DFT (r2SCAN) run on Al₂ScZr (space group #38) finished: heat of formation = -0.46 eV atom⁻¹
r²SCAN+rVV10 run on Cd2SnSe4 (space group I-4) finished: heat of formation = -0.59 eV atom⁻¹
r²SCAN+U+rVV10 run on Ba₂CoIO₃ (space group #63) finished: heat of formation = -2.22 eV atom⁻¹
r²SCAN+rVV10 run on SrI₂ (strontium iodide) (space group #62) finished: heat of formation = -1.92 eV atom⁻¹ [experimental value: SrI2 (Pbca): formation enthalpy = -562 kJ/mol (quoted from a thermochemical compilation)]
DFT-PBE run on CsF₃Fe (space group #44) finished: heat of formation = -2.29 eV atom⁻¹
HSEsol run on Cu₂MgSiTe₄ (space group #111) finished: heat of formation = -0.36 eV atom⁻¹
r²SCAN+U run on Cr₃MnNa₃O₈ (space group #166) finished: heat of formation = -2.22 eV atom⁻¹
r²SCAN+rVV10 run on F₇PaRb₂ (space group #15) finished: heat of formation = -3.80 eV atom⁻¹